We ran DFT-PBEsol on TiTaAl4 (No. 63) and found that its volume is 15.7 Å³/atom.
We ran MACE-MPA-0 (machine-learned potential) on Ag2SiAs2 (No. 122) and found that its volume is 21.1 Å³/atom.
We ran DFT-PBEsol on Zr3TiMo2N6 (No. 12) and found that its volume is 11.0 Å³/atom.
When ZrPdAg (No. 194) is calculated with DFT-PBEsol, the volume is 17.6 Å³/atom.
When TaWMo2 (No. 71) is calculated with r2SCAN+SOC, the volume is 16.2 Å³/atom.
We ran DFT-r2SCAN on RbSn2Br5 (No. 140) and found that its volume is 33.7 Å³/atom.
When Nb2Co3Ag (No. 40) is calculated with PET-OMat-S (machine-learned potential), the volume is 14.2 Å³/atom.
When CaPt2GaSn (No. 129) is calculated with PET-MAD-S 1.6 (machine-learned potential) (remark: doubtful: it relaxed to a cell whose proportions differ from the given one's by over 8%), the volume is 21.0 Å³/atom.
When Sr4CaCdN2Bi2 (No. 123) is calculated with DFT-r2SCAN, the volume is 26.2 Å³/atom.
When Ir4SbAs3Te4 (P1) is calculated with DFT-r2SCAN, the volume is 20.6 Å³/atom.
When SnGeBi4Se8 (Cm) is calculated with rev-vdW-DF2, the volume is 28.0 Å³/atom.
We ran rVV10 on BaPd2P4 (No. 139) and found that its volume is 20.7 Å³/atom.
When Ag3AuSn4Sb4 (P-43m) is calculated with AM05, the volume is 25.5 Å³/atom.
When CaPdAuAl2 (Fmm2) is calculated with PET-MAD-S 1.6 (machine-learned potential), the volume is 19.7 Å³/atom.
When Ag2TeI4 (No. 87) is calculated with DFT-PBEsol, the volume is 34.6 Å³/atom.
We ran DFT-r2SCAN on Ti3Co2Au3 (No. 189) and found that its volume is 14.9 Å³/atom.
We ran DFT-PBEsol on HfTaZr (No. 156) and found that its volume is 20.2 Å³/atom.
When Rb4KF5 (No. 139) is calculated with DFT-HSE06, the volume is 22.3 Å³/atom.
We ran PET-MAD-S 1.6 (machine-learned potential) on WMoGe2Si2 (No. 38) and found that its volume is 14.1 Å³/atom.
When Cd2ZnTe3 (No. 5) is calculated with DFT-r2SCAN, the volume is 32.9 Å³/atom.
When CoNi2Zn (No. 123) is calculated with DFT-PBEsol, the volume is 10.9 Å³/atom.
When AlGaNb2O8 (No. 2) is calculated with DFT-PBEsol, the volume is 10.3 Å³/atom.
When Al5As4Bi (No. 82) is calculated with DFT-r2SCAN, the volume is 24.4 Å³/atom.
When Hf5CoZn4 (P4/mmm) is calculated with DFT-r2SCAN, the volume is 17.2 Å³/atom.
When AgAlTe2 (P21/c) is calculated with PET-OMat-S (machine-learned potential), the volume is 30.9 Å³/atom. Experiment gives AgAlTe2 (I-42d) a volume of 29.31 Å³/atom (diffraction).
When KRb2Pb2Cl8 (No. 2) is calculated with MACE-MPA-0 (machine-learned potential) (remark: doubtful), the volume is 48.6 Å³/atom.
We ran DFT-PBEsol on Hg2MgCd5Te8 (Pm) and found that its volume is 34.2 Å³/atom.
We ran DFT-PBEsol on V8N (P42/mnm) and found that its volume is 12.1 Å³/atom.
We ran DFT-r2SCAN on Y3LuCu4C4 (No. 121) and found that its volume is 15.5 Å³/atom.
We ran DFT-PBEsol on Ir3CuAl4 (No. 123) and found that its volume is 13.2 Å³/atom.
When Al5GaSe6 (Cm) is calculated with DFT (LDA), the volume is 23.8 Å³/atom.
When B2Al3In3Sb4As4 (No. 5) is calculated with DFT-PBEsol, the volume is 24.9 Å³/atom.